Simulation summary

| Formula | Symmetry | Case | experiment | Method | Remark | Result |
|---|---|---|---|---|---|---|
| Cu6InSn | P-6m2 | - | - | HSE06 hybrid DFT | - | density of states within about 0.2 eV of the Fermi level 0.248 states/eV per atom |
| TaPd2 | Immm | (010) surface, 3.8 Å film | - | HISS | doubtful: it includes the strain energy of another functional's geometry | surface energy 2.52 J/m2 |
| BaRh2In | P63/mmc | - | - | HSE06 hybrid DFT | - | calculated band gap 0.00 eV |
| SrCaTa2N2O4 | Pm | - | - | r2SCAN meta-GGA | - | mean distance from Sr to its 12 nearest neighbours 2.861 Å; mean distance from Ca to its 12 nearest neighbours 2.858 Å |
| Pt3B2 | R-3c | (10-10) surface, 3.4 Å film | - | r2SCAN meta-GGA | - | work function 5.08 eV |
| SnTiNb2S8 | C2 | freestanding sheet, thickness 1 layer | - | rVV10 | - | energy of formation -0.92 eV/atom |
| NiAlS2 | I-42d | (110) facet, t_film = 5.5 Å | - | HSE06 hybrid DFT | - | net moment 0.25 μB/atom |
| ilmenite NiTiO3 | - | lanthanum-on-titanium substitution (La_{Ti}), 1-in-8 replacement | - | WC | not the ground state; doubtful: it includes the strain energy of another functional's geometry | substitution energy 1.86 eV |
| Ba2Bi2S5 | C2/m | (110) facet, t_film = 9.7 Å | - | r2SCAN meta-GGA | - | surface energy 0.37 J/m2 |
| Ga6Al2NP7 | Cm | neutral aluminum self-interstitial (Al_{i}), simulation box of 48 atoms | - | r2SCAN+D3(BJ) | doubtful | net spin moment of the cell 0.500 μB; largest spin moment on one atom 0.031 μB |
| PdNb2Se2S4 | C2/m | - | - | HSE06+D3(BJ) | - | density of states within about 0.4 eV of the Fermi level 0.122 states/eV per atom |
| Hf3S3Se2Te | - | freestanding sheet | - | AM05 | doubtful | electron affinity 4.92 eV |
| TiPt9Pd2 | P4/mmm | silver-on-palladium substitution (Ag_{Pd}), 1-in-4 replacement | - | r2SCAN meta-GGA | - | substitution energy 0.15 eV |
| TaMoS2Te2 | Pm | neutral molybdenum self-interstitial (Mo_{i}), simulation box of 24 atoms | - | OFR2 | doubtful: the cells may differ in a second way, such as a distortion that only some of them made, so their differences needn't come from the stated change | density of states within about 0.4 eV of the Fermi level 0.405 states/eV per atom |
| A15 V3Ir | Pm-3n | germanium-on-iridium substitution (Ge_{Ir}), 1-in-8 replacement | - | r2SCAN meta-GGA | - | lattice constant a 4.753 Å; mean distance from the doped site to its 12 nearest neighbours 2.651 Å; change in volume per atom -0.211 % |
| LaScAl2 | P4/mmm | zinc-on-aluminum substitution (Zn_{Al}), 12.5% Zn substitution | - | HSE06 hybrid DFT | - | density of states within about 0.4 eV of the Fermi level 0.425 states/eV per atom |
| Li4OsH6 | R-3c | Co substituting for Os, 1 in 4 | - | DFT (PBEsol) | doubtful | net spin moment of the cell 0.407 μB; largest spin moment on one atom 0.186 μB |
| Y6Ge2Se3S | P-1 | neutral selenium vacancy (V_{Se}) (site 2 of 2), 36 atoms per supercell, pure elements as reference | - | vdW-DF-C09 | doubtful: it includes the strain energy of another functional's geometry | defect formation energy 4.76 eV |
| La2Rh2Pd4B | P4/mmm | neutral rhodium vacancy (V_{Rh}), simulation box of 36 atoms | - | DFT (PBEsol) | - | density of states within about 0.4 eV of the Fermi level 0.183 states/eV per atom |
| ZrTaSn2Se8 | P2/m | sheet, 2 layers | - | r2SCAN+D3(BJ) | - | calculated band gap 0.00 eV |
| Bi6TeO12 | R-3 | phosphorus-on-oxygen substitution (P_{O}) (next to 1 Te), 1-in-24 replacement | - | B3LYP | - | calculated widest gap near the Fermi level 1.846 eV; calculated gap between filled and empty levels 1.846 eV; net spin moment of the cell 1 μB; largest spin moment on one atom 0.496 μB |
| B2 MnRh | - | - | MnRh (tetragonal CuAu (L1_0) type, P4/mmm): ordered moment 2.3 μB (for Mn, 77 K, neutron diffraction) | BEEF-vdW | - | density of states within about 0.4 eV of the Fermi level 0.772 states/eV per atom; spin polarisation near the Fermi level 71.69 %; largest spin moment on one atom 3.439 μB |
| V3Cr | P4/mmm | - | - | HSE06 hybrid DFT | - | volume 12.5 Å³/atom |
| Ta2WMoN4 | P3m1 | neutral tungsten-on-tantalum antisite (W_{Ta}) (site 2 of 2), simulation box of 32 atoms | - | r2SCAN+rVV10 | doubtful: the cells may differ in a second way, such as a distortion that only some of them made, so their differences needn't come from the stated change | density of states within about 0.4 eV of the Fermi level 0.277 states/eV per atom |
| rhombohedral InSe | - | - | band gap 1.26 eV (300 K, Photoluminescence) | r2SCAN+rVV10 | - | calculated widest gap near the Fermi level 0.800 eV; calculated gap between filled and empty levels 0.800 eV |
| NaO3Cl | P213 | (001) facet, t_film = 9.9 Å | - | r2SCAN meta-GGA | - | ionization energy 6.98 eV |
| ZrCo2P2 | P-3m1 | (11-20) facet, t_film = 5.4 Å | - | HSE06 hybrid DFT | - | work function 4.34 eV |
| Ag2HPS4 | P1 | silicon-on-phosphorus substitution (Si_{P}), 1-in-4 replacement | - | TASK | - | calculated widest gap near the Fermi level 2.696 eV; calculated gap between filled and empty levels 0.000 eV |
| Ag4C4N4TeS3 | Pm | - | - | PET-MAD-S 1.6 (machine-learned potential) | - | energy of formation 0.22 eV/atom |
| MnRhCoGa | F-43m | iron-on-manganese substitution (Fe_{Mn}), 1-in-8 replacement | - | DFT (PBEsol) | - | lattice constant a 5.821 Å; mean distance from the doped site to its 8 nearest neighbours 2.506 Å; change in volume per atom 0.025 % |
| rocksalt ScP | Fm-3m | - | - | DFT (PBEsol) | - | longitudinal speed of sound in a polycrystal 7.417 km/s; transverse speed of sound in a polycrystal 4.342 km/s; elastic Debye temperature 545.6 K |
| Cu4Zn2Si2Te7Se | P1 | - | - | HSE06 hybrid DFT | - | mean distance from Se to its 4 nearest neighbours 2.500 Å |